Calculated properties

T′-phase Pr2CuO4 by DFT (r2SCAN) → atomic volume 14 Å3/atom; vs lab value: volume 13.69 Å³/atom (diffraction)
CuTiRuO6 [P4_2nm, No. 102] by DFT (r2SCAN) → K0 200 GPa